1. SnSb2Te4 in R-3m, sheet, 1 layer: DFT-PBEsol ionization potential 4.91 eV
2. zinc-blende GaAs in F-43m, (110) surface, 16.1 Å film: HSEsol ionization potential 5.37 eV [observed: ionisation energy 5.47 eV ((110) face)]